First-principles data

Within r2SCAN meta-GGA, the (101) surface of LiTl11Pa4F32 (Imm2) is found to have a γ_surf of 0.14 J m⁻². tetragonal Al4MnMgTe8 (P-4) was studied in r2SCAN meta-GGA (remark: the magnetic order is undecided), where its net magnetization equals 0.36 Bohr magnetons per atom. Within r2SCAN meta-GGA, rhombohedral Ni9K2B6 (R-3c) is found to have a shear modulus of 45 GPa and a Young's modulus of elasticity of 123 GPa. Within r2SCAN meta-GGA, a (310)-oriented cubic Ni2W3N surface (P4_132) (no spin) is found to have an E_vac − E_F of 4.54 eV. The (331) surface of LiRh2Al (Fm-3m) was studied in r2SCAN meta-GGA, where its E_vac − E_F equals 4.12 eV. Interstitial hydrogen in cubic AuSr2As (Fm-3m) was studied in r²SCAN+rVV10, against HSE06's band edges, where its donor CTL below the CB minimum equals 0.25 eV, its acceptor transition level relative to the valence band maximum equals 0.57 eV, its distance of the deepest charge transition level from the closer band edge equals 0.25 eV and its defect formation energy of interstitial hydrogen in the +1 charge state for E_F at the top of the valence band equals 1.03 eV. trigonal indium(II) sulfide (P-3m1) was studied in the study of doping limits (r²SCAN+rVV10, against HSE06's band edges), where its p-type Fermi level limit above E_v equals -0.02 eV and its n-type Fermi-level pinning position below the conduction band edge equals -0.71 eV. NbVCo2Si2 (P-4m2) was studied in r2SCAN meta-GGA, where its net magnetization equals 0.00 Bohr magnetons per atom. a (111)-oriented cubic ReTi surface (Pm-3m) was studied in r2SCAN meta-GGA, where its E_vac − E_F equals 4.11 eV. CuAl2SnSiAs5 (P1) was studied in r2SCAN meta-GGA, where its ΔH_f equals -0.30 eV/atom. Within r2SCAN meta-GGA, Li10Sr5Ge4SiO20 (I-4) is found to have a cell volume per atom of 11.6 Å3/atom. Within r2SCAN meta-GGA, orthorhombic SnTh2S5 (Pnma) is found to have an incompressibility of 69 GPa. a (11-20)-oriented rhombohedral Zr9Hf3O4 surface (R32) was studied in r2SCAN meta-GGA, where its γ_surf equals 1.95 J m⁻². orthorhombic CdZn8O9HF (Cmc2_1) was studied in HSE06+D3, where its calculated minimum direct energy gap equals 1.98 eV, its calculated electronic band gap E_g with SOC included equals 1.98 eV, its crystal density equals 5.77 g/cm³ and its formation energy with respect to competing phases equals 40 meV/atom. Within r2SCAN meta-GGA, monoclinic Zr13N15 (C2/m) is found to have a ΔH_f of -1.88 eV/atom. orthorhombic Ir3Ni2B3 (Imm2) was studied in r2SCAN meta-GGA, where its net magnetization equals 0.00 Bohr magnetons per atom. Within r²SCAN+rVV10, a (110)-oriented monoclinic SnPbK2I2Cl4 surface (P2_1/c) is found to have a γ_surf of 0.22 J m⁻². a (0001)-oriented rhombohedral Y3CsTe4 surface (R3m) was studied in r²SCAN+rVV10, where its γ_surf equals 0.45 J m⁻². Within DFT-LDA, the (110) surface of AuAl (Pnma) is found to have a γ_surf of 1.32 J m⁻². orthorhombic Cu5Gd3 (Cmcm) (elements: metals) was studied in r2SCAN meta-GGA (remark: another defect is cheaper), where its ΔE for the lowest-energy site swap of two unlike atoms equals 2.27 eV. alpha-Be17Ti2 was studied in r²SCAN+rVV10, where its net magnetization equals 0.00 Bohr magnetons per atom. A neutral nickel monovacancy in hexagonal Pd5Ni3Tc6 (P-6) was studied in r2SCAN meta-GGA, where its change in net magnetic moment per vacancy equals 0.00 Bohr magnetons. CuHg2Be2InTe6 (C2) was studied in HSE06 with spin-orbit coupling, where its calculated VBM–CBM gap equals 1.22 eV. Within r²SCAN+rVV10, monoclinic AlZnCuTe3 (Cm) is found to have a ΔH_f of -0.43 eV/atom. monoclinic LiGeO2F (P2_1/m) was studied in r²SCAN+rVV10, where its crystal density equals 4.95 g/cm³, its formation energy with respect to competing phases equals 49 meV/atom and its E_coh per atom equals 4.83 eV/atom. tetragonal Mn4MgBa2KAs5 (P4mm) was studied in r²SCAN+rVV10, where its crystal density equals 5.04 g/cm³, its formation energy with respect to competing phases equals 21 meV/atom and its E_coh per atom equals 3.74 eV/atom. Within r²SCAN+rVV10, cubic ZnMg15O16 (Im-3m) is found to have a crystal density of 3.85 g/cm³, a formation energy with respect to competing phases of 4 meV/atom and an E_coh per atom of 5.26 eV/atom. Within r²SCANh, Pb16PdZr4Ti11O48 (I4mm) is found to have a net magnetization of 0.00 Bohr magnetons per atom. cubic calcium monotelluride (F-43m) was studied in r2SCAN meta-GGA, where its ΔH_f equals -1.64 eV/atom. In the lab, CaTe (B1, Fm-3m) shows a formation enthalpy of -263.6 kJ/mol (298.15 K). Within r2SCAN meta-GGA, Eu2HfN3 (P-3m1) (remark: the magnetic order is undecided) is found to have a maximum on-site magnetic moment of 6.34 Bohr magnetons, a magnetisation μ_0M of 1.75 T, a magnitude of the spin polarisation of the Fermi-level density of states of 98 % and an energetic preference for ferromagnetism over the lowest-lying alternative ordering of 1 meV per magnetic atom. Within PBEsol ΔSCF, scaled to measurement, trigonal Ac7Ca14P6NI28 (P3) (site: Ac1) is found to have an estimated energy of the first Ce³⁺ 4f–5d absorption band of 2.40 eV. Within HSE06 hybrid DFT, rhombohedral ZrMgN2 (R3m) is found to have a calculated minimum direct energy gap of 2.71 eV and a calculated electronic band gap E_g with SOC included of 1.94 eV.